First-principles data

## anti-B-sesquioxide-type magnesium nitride
DFT (r2SCAN) results
lattice parameter a: 13.24 Å
lattice constant b: 3.284 Å
c-axis lattice parameter: 8.076 Å

## Sr3HfGe2O9 [P-3m1], O-site P (next to 1 Ge and 1 Hf), 1 in 27
DFT (PBEsol) results
substitutional energy: 7.68 eV

## rock-salt potassium hydride
DFT (PBEsol) results
average volume per atom: 21.7 Å³ per atom
expt.: volume = 23.15 Å³/atom (diffraction)

## antimony oxysulfide [Cmc21], (110) facet, 7.4 Å film
DFT (r2SCAN) results
ionisation energy: 6.04 eV

## La2Cu3Ga4Al [P-4m2]
DFT (r2SCAN) results
lattice parameter a: 4.231 Å
c-axis lattice parameter: 10.46 Å

## cobalt monosilicide [Pnma], (100) facet, 10.6 Å film
hybrid DFT (HSE06) results
calculated VBM–CBM gap: 0.00 eV

## Pd4Mg3Al [Im-3m]
optB88-vdW results
electronic DOS in a window of about ±0.4 eV centered on the Fermi energy: 0.374 states/eV per atom

## EuHg3 intermetallic [P63/mmc], (0001) facet, 5.0 Å film
DFT (r2SCAN) results
remark: not the ground state
surface formation energy: 0.55 J/m²